Calculated properties

With rev-vdW-DF2, we obtain for AlSe (aluminum monoselenide) (Cm, monoclinic) a mean atomic volume of 25 Å3/atom.
With PBEsol, we obtain for Li2HfTiRh2Pb2 (P-4m2, tetragonal) a mean atomic volume of 16 Å3/atom.
With r2SCAN, we obtain for Zr4Ru3PtGe4 (Pm, monoclinic) a mean atomic volume of 17 Å3/atom.
Calculations on SiO2 (silica) (Ibam, orthorhombic) with rigid-ion Morse (force field) yield a mean atomic volume of 12 Å3/atom. Experiment gives SiO2 (P3121) a volume of 12.56 Å³/atom (diffraction).